Within PBEsol, monoclinic Ga6PAs5 (Cm, No. 8) (biaxially strained by -2.25% in the (001) plane) is found to have a calculated smallest valence-to-conduction band gap at the same k-point of 0.505 eV.
Na2Te (P63/mmc) was studied in HSE06@PBE, where its calculated smallest valence-to-conduction band gap at the same k-point equals 1.645 eV.
A sheet of In3AlGa2Se6 (+1.2% biaxial strain in its plane) was studied in GLLB-SC, where its calculated smallest valence-to-conduction band gap at the same k-point equals 2.878 eV.
In the lab, BN (hexagonal (h-BN), P63/mmc) shows a smallest direct gap of 6.45 eV (film, doped, 300 K, photocurrent excitation spectroscopy). hexagonal boron nitride (P-6m2, No. 187) (+1% axial strain along [11-20] at fixed cross-section) was studied in HSE06@PBE, where its calculated smallest valence-to-conduction band gap at the same k-point equals 5.787 eV.
trigonal AlBP2 (P3m1, No. 156) was studied in HSE06@PBE, where its calculated smallest valence-to-conduction band gap at the same k-point equals 2.038 eV.
Within LDA, triclinic Al2TaNbN4O2 (P1, No. 1) (biaxially strained by +2% in the (001) plane) is found to have a calculated smallest valence-to-conduction band gap at the same k-point of 2.743 eV.
A freestanding sheet of GeBiSbTe4 was studied in HSE06, where its calculated smallest valence-to-conduction band gap at the same k-point equals 1.307 eV.
Measurements on Al2O3 (R-3c) at ambient pressure find a band gap of 8.8 eV. orthorhombic aluminium oxide (Pnnm, No. 58) (at a pressure of 4 GPa) was studied in GW (G0W0 from PBEsol), where its calculated smallest valence-to-conduction band gap at the same k-point equals 6.218 eV.
Within HSE06@PBE, orthorhombic barium indium niobate (Amm2, No. 38) is found to have a calculated smallest valence-to-conduction band gap at the same k-point of 4.710 eV.
Within HSE06@PBE, orthorhombic GaAlB2N4 (Pmm2, No. 25) is found to have a calculated smallest valence-to-conduction band gap at the same k-point of 3.814 eV.
monoclinic K2TaNbO6 (Pm, No. 6) was studied in LDA, where its calculated smallest valence-to-conduction band gap at the same k-point equals 2.138 eV.
Within HSE06, trigonal ScGeBi3Se7 (P3m1, No. 156) is found to have a calculated smallest valence-to-conduction band gap at the same k-point of 1.122 eV.
PbGe4S5 (I4/mmm) (on the lattice of PbSn4S5) was studied in PBEsol, where its calculated smallest valence-to-conduction band gap at the same k-point equals 0.454 eV.
orthorhombic hafnium disulphide (Pca21, No. 29) was studied in PBE0@PBE, where its calculated smallest valence-to-conduction band gap at the same k-point equals 3.016 eV.
Within PBE0@PBE, Hf3SnO8 (P-4m2) is found to have a calculated smallest valence-to-conduction band gap at the same k-point of 4.688 eV.
Within LDA, rhombohedral LiSbNF (R3m, No. 160) is found to have a calculated smallest valence-to-conduction band gap at the same k-point of 2.133 eV.
Within PBE0@PBE, tetragonal MgGeO2 (P4mm, No. 99) (at the lattice parameters of MgSnO2) is found to have a calculated smallest valence-to-conduction band gap at the same k-point of 4.124 eV.
Within HSE06@PBE, orthorhombic CsPbClI2 (Pmmm, No. 47) is found to have a calculated smallest valence-to-conduction band gap at the same k-point of 3.107 eV.
Within PBEsol, tetragonal Sr2HfPbO6 (P4/mmm, No. 123) is found to have a calculated smallest valence-to-conduction band gap at the same k-point of 1.296 eV.
Within HSE06@PBE, orthorhombic ZrSi2O6 (C222, No. 21) is found to have a calculated smallest valence-to-conduction band gap at the same k-point of 6.960 eV.
When unstrained CdSe (P63mc) is measured, the band gap is 1.7 eV (300 K). cadmoselite (cadmium selenide) ((0001) plane strained biaxially by +1.5%, remaining dimensions unchanged) was studied in vdW-DF-C09, where its calculated smallest valence-to-conduction band gap at the same k-point equals 0.607 eV.
Experiment gives ZrO2 (P21/c) a smallest direct gap of 5.3 eV (monoclinic, electron energy loss spectroscopy). Within LDA, m-zirconium oxide is found to have a calculated smallest valence-to-conduction band gap at the same k-point of 3.612 eV.
In the lab, WSe2 (P63/mmc) shows a smallest direct gap of 1.62 eV (300 K, piezoreflectance). Within GW (G0W0 from PBE), 2H-tungsten diselenide (remark: doubtful) is found to have a calculated smallest valence-to-conduction band gap at the same k-point of 2.344 eV.
Within HSE06@PBE, orthorhombic disilver trioxide (Fdd2, No. 43) (under uniaxial strain of +2.4% in the [001] direction) is found to have a calculated smallest valence-to-conduction band gap at the same k-point of 1.892 eV.